{"compound": "gamma-TiCu", "space_group": "P4/nmm", "system": "(001) surface, 5.8 Å film", "method": "GGA-PBE", "remark": "doubtful: it includes the strain energy of another functional's geometry", "surface energy [J m⁻²]": 2.64}
{"compound": "Mn3Ir intermetallic", "system": "(0001)-oriented slab, about 8 Å thick, with Al for the outermost Mn", "method": "GGA-PBEsol", "work function Φ [eV]": 4.74}
{"compound": "La3SiI5", "space_group": "P-1, No. 2", "system": "(010) surface, 8.7 Å film", "method": "HSE", "conduction band minimum below the vacuum level [eV]": 3.22}
{"compound": "Mg6ZnO7 (magnesium zinc oxide)", "space_group": "C2/m, No. 12", "method": "PBEsol+D3", "calculated largest gap near E_F [eV]": 3.715, "calculated E_LUMO − E_HOMO [eV]": 3.715}
{"compound": "ferroelectric lithium niobate", "space_group": "R3c, No. 161", "system": "(11-20) surface, 10.3 Å film", "method": "HSE06@PBE", "valence band maximum below the vacuum level [eV]": 8.15}
{"compound": "BaAg2SnSe4 (barium silver tin selenide)", "space_group": "I222, No. 23", "system": "(010) surface, 11.1 Å film", "method": "GGA-PBEsol", "avg. NN distance r_NN [Å]": 2.620, "z_max − z_min of the slab's atomic positions [Å]": 10.59, "shortest interatomic distance d_min [Å]": 2.508}
{"compound": "GeSi2", "space_group": "C2/m, No. 12", "system": "(001) surface, 13.5 Å film, hydrogen-capped", "method": "LDA", "valence band maximum below the vacuum level [eV]": 4.27}
{"compound": "Ti5Pd3Si8 (titanium palladium silicide)", "space_group": "Pm, No. 6", "method": "MACE-MPA-0 (machine-learned potential)", "isotropic shear modulus μ (Hill approximation) [GPa]": 43.69, "E_VRH [GPa]": 117.6}
{"compound": "TaNb2C3 (tantalum niobium carbide)", "space_group": "P-3m1, No. 164", "method": "GGA-PBEsol", "unit-cell parameter a [Å]": 3.143, "unit-cell edge length c [Å]": 7.707, "calculated density [g/cm^3]": 10.14, "avg. NN distance r_NN [Å]": 2.218, "shortest interatomic distance d_min [Å]": 2.216}
{"compound": "ScInN2", "space_group": "R-3m", "system": "(10-10) surface, 5.6 Å film", "method": "GGA-PBE", "work function Φ [eV]": 4.54}
{"compound": "CoP", "space_group": "Pnma", "system": "Ni substituting for Co, 1 in 16", "method": "LDA", "remark": "doubtful: it includes the strain energy of another functional's geometry", "substitution energy [eV]": 0.60}
{"compound": "zincospiroffite (Zn2Te3O8)", "system": "(001) surface, 17.3 Å film", "method": "GGA-PBE", "conduction band minimum below the vacuum level [eV]": 2.53}
{"compound": "NaLiAg6I8 (sodium lithium silver iodide)", "space_group": "F-43m, No. 216", "method": "GGA-PBEsol", "calculated density [g/cm^3]": 5.063, "avg. NN distance r_NN [Å]": 2.816, "unit-cell parameter a [Å]": 13.05, "mean separation ⟨d⟩ between lithium and its 4 closest neighbors [Å]": 2.808, "mean separation ⟨d⟩ between sodium and its 4 closest neighbors [Å]": 2.968}
{"compound": "rock-salt zirconium nitride", "space_group": "Fm-3m, No. 225", "system": "(001) surface, 15.9 Å film", "method": "r2SCAN+rVV10", "remark": "doubtful: it includes the strain energy of another functional's geometry", "surface energy [J m⁻²]": 1.86}
{"compound": "CoNiCu intermetallic", "space_group": "P3m1, No. 156", "system": "(11-20) surface, 6.2 Å film", "method": "GGA-PBEsol", "surface energy [J m⁻²]": 2.46}
{"compound": "MgGeTiSnO6", "space_group": "R3, No. 146", "method": "GGA-PBE", "θ_D^el [K]": 486.6}
{"compound": "PtSSe", "space_group": "P21/m, No. 11", "system": "neutral Vac_S defect, 24-atom cell, from the pure elements", "method": "PET-OMAD-S (machine-learned potential)", "remark": "doubtful: it includes the strain energy of another functional's geometry", "E_f [eV]": 1.78}
{"compound": "orthorhombic platinum silicide", "space_group": "Pnma, No. 62", "system": "(001) surface, 9.0 Å film", "method": "GGA-PBEsol", "D(E) averaged from about 0.2 eV below to about 0.2 eV above E_F [states/eV per atom]": 0.432}
{"compound": "stishovite (SiO2)", "space_group": "P42/mnm", "method": "r²SCAN", "calculated largest gap near E_F [eV]": 6.768, "calculated E_LUMO − E_HOMO [eV]": 6.768, "observed": "optical gap 8.75 eV (single crystal, 290 K, optical absorption threshold)"}
{"compound": "LiSbO3 (lithium antimonate)", "space_group": "R-3, No. 148", "system": "(11-20) surface, 10.4 Å film", "method": "r2SCAN+D3(BJ)", "conduction band minimum below the vacuum level [eV]": 4.82}
{"compound": "cubic barium titanate", "space_group": "Pm-3m, No. 221", "system": "neutral Vac_Ba defect, 35-atom cell", "method": "GGA-PBEsol", "remark": "doubtful", "net spin magnetic moment per cell [Bohr magnetons]": 2}
{"compound": "TaNb2 intermetallic", "space_group": "Fmmm, No. 69", "method": "GGA-PBE", "D(E) averaged from about 0.2 eV below to about 0.2 eV above E_F [states/eV per atom]": 1.458, "mean Fermi velocity ⟨v_F⟩ [10⁵ m/s]": 4.645}
{"compound": "KCu3S2 (potassium copper sulfide)", "space_group": "C2/m, No. 12", "system": "(100) surface, 19.8 Å film", "method": "GGA-PBEsol", "surface energy [J m⁻²]": 0.53}
{"compound": "CdInGaSe4 (cadmium indium gallium selenide)", "space_group": "I-4, No. 82", "system": "neutral In_Cd defect, 35-atom cell", "method": "GGA-PBE", "calculated largest gap near E_F [eV]": 1.005, "calculated E_LUMO − E_HOMO [eV]": 0.000}
{"compound": "wulfenite (lead molybdate)", "space_group": "I41/a, No. 88", "method": "GGA-PBE", "remark": "doubtful: it includes the strain energy of another functional's geometry", "enthalpy of formation [eV per atom]": -1.89, "observed": "formation enthalpy -1.818 eV/atom (solution calorimetry)"}
{"compound": "HfCl4 (hafnium tetrachloride)", "space_group": "P2/c, No. 13", "method": "PBE+D3(BJ)", "calculated energy gap [eV]": 3.89}
{"compound": "L12 ZrIr3", "system": "(111) surface, 4.6 Å film", "method": "LDA", "D(E) averaged from about 0.2 eV below to about 0.2 eV above E_F [states/eV per atom]": 0.707}
{"compound": "fluorite-type strontium fluoride", "system": "(111) surface, 10.2 Å film", "method": "PW91", "remark": "doubtful: it includes the strain energy of another functional's geometry", "surface energy [J m⁻²]": 0.34, "observed": "surface energy 0.42 J/m² (single crystal, (111) face, cleavage)"}
{"compound": "Hf2ZrCN2", "space_group": "P-3m1, No. 164", "system": "(10-10) surface, 5.6 Å film", "method": "GGA-PBE", "work function Φ [eV]": 3.82}
{"compound": "D022 TiAl3", "space_group": "I4/mmm", "system": "(100) surface, 5.8 Å film", "method": "GGA-PBE", "work function Φ [eV]": 4.35}
{"compound": "A15 triniobium aluminide", "space_group": "Pm-3n, No. 223", "method": "TPSS", "cell volume per atom [Å^3/atom]": 17.3}
{"compound": "Mg2Cd2HgTeSe4", "space_group": "C2", "system": "(100) surface, 4.8 Å film", "method": "HSE06@PBE", "calculated direct gap E_g,dir [eV]": 2.100}